First-principles data

At the PBEsol level, PbGe3Si2N8 (space group R-3m, rhombohedral) shows an average volume per atom of 10.2 Å³/atom.
According to HSE06, CdSnSe2 (space group P4/mmm, tetragonal) has an average volume per atom of 25.0 Å³/atom.
At the PBEsol level, BaSrCu4 (space group P6/mmm, hexagonal) shows an average volume per atom of 22.3 Å³/atom.
According to PBEsol, La2MnCoSi6 (space group Amm2, orthorhombic) (under biaxial strain of -0.75% in the (001) plane) has an average volume per atom of 16.5 Å³/atom.
At the PET-OMAD-S (machine-learned potential) level, Nb2Co (space group I4/mcm) (+1.5% biaxial strain in the (110) plane) shows an average volume per atom of 15.2 Å³/atom.
At the r2SCAN level, Hf3VC4 (space group I4/mmm, tetragonal) shows an average volume per atom of 11.7 Å³/atom.
According to LAK, Sc4P3Se (space group I4/mmm, tetragonal) has an average volume per atom of 19.6 Å³/atom.
At the r2SCAN level, Zr2CO (space group P4/mmm) shows an average volume per atom of 12.5 Å³/atom.
At the WC level, HgZn3Te2S2 (space group Cm) shows an average volume per atom of 24.5 Å³/atom.
Experiment gives SrZnO2 (Pnma) a volume of 13.90 Å³/atom (diffraction). At the r²SCAN+D3(BJ) level, SrZnO2 (space group P3121) shows an average volume per atom of 15.0 Å³/atom.
According to rVV10, TiSn2Se6 (space group C2/m, monoclinic) (under biaxial strain of -2% in the (001) plane) has an average volume per atom of 25.2 Å³/atom.
At the PBEsol level, SrZnGa2Sn (space group Imm2, orthorhombic) shows an average volume per atom of 22.2 Å³/atom.
At the LDA level, BaTe3 (space group C2/m, monoclinic) shows an average volume per atom of 34.2 Å³/atom.
At the HSE06 level, Nb6Mo5W (space group Imm2) shows an average volume per atom of 16.4 Å³/atom.
Experimentally, unstrained YSi2 (P6/mmm) has a volume of 17.71 Å³/atom (diffraction). At the PBEsol level, ThSi2-type YSi2 (space group I41/amd) (+1.5% biaxial strain in the (001) plane) shows an average volume per atom of 18.9 Å³/atom.
At the PBEsol level, Ba2Ga3Si (space group Amm2, orthorhombic) shows an average volume per atom of 26.9 Å³/atom.
At the r2SCAN level, HgZn5S5Se (space group P3m1) shows an average volume per atom of 21.1 Å³/atom.
At the r²SCAN-L level, Nb5Cr (space group Cmmm, orthorhombic) shows an average volume per atom of 17.0 Å³/atom.
At the SCAN+rVV10 level, LiGa3As2Te2 (space group P-4m2, tetragonal) shows an average volume per atom of 25.6 Å³/atom.
According to PBEsol, CrB-type ScSi (space group Cmcm, orthorhombic) has an average volume per atom of 17.6 Å³/atom.
Experimentally, LaPd2Al3 (P6/mmm) has a volume of 18.51 Å³/atom (diffraction). According to MACE-MPA-0 (machine-learned potential), LaPd2Al3 (space group P6/mmm) has an average volume per atom of 19.0 Å³/atom.
According to r²SCAN+rVV10, GeSi7 (space group P-4m2, tetragonal) (under uniaxial strain of -4.5% in the [001] direction) has an average volume per atom of 19.9 Å³/atom.
According to rVV10, TaMn3S8 (space group R-3m, rhombohedral) has an average volume per atom of 19.1 Å³/atom.
According to SevenNet-l3i5 (machine-learned potential), TaCoGe (space group P63mc, hexagonal) has an average volume per atom of 14.6 Å³/atom.
At the r2SCAN level, ZnO (space group P63mc, hexagonal) shows an average volume per atom of 11.8 Å³/atom.
At the HSE06 level, Ba2Ag8ZnHg (space group P-6m2, hexagonal) shows an average volume per atom of 23.5 Å³/atom.
When unstrained NiSi2 (Fm-3m) is measured, the volume is 13.17 Å³/atom (diffraction). At the MACE-MPA-0 (machine-learned potential) level, NiSi2 (space group Fm-3m, cubic) (under biaxial strain of +2% in the (001) plane) shows an average volume per atom of 13.7 Å³/atom.
According to PBEsol, BaO (space group P42/mnm, tetragonal) has an average volume per atom of 26.3 Å³/atom.
According to r2SCAN, CaZrP2 (space group R-3m) has an average volume per atom of 21.3 Å³/atom.
According to PBEsol, B5As2Sb3 (space group Imm2, orthorhombic) has an average volume per atom of 16.0 Å³/atom.
At the PBEsol level, Ta3W (space group Cmcm) shows an average volume per atom of 17.1 Å³/atom.
At the r2SCAN level, InAlSe3 (space group R3c, rhombohedral) shows an average volume per atom of 23.0 Å³/atom.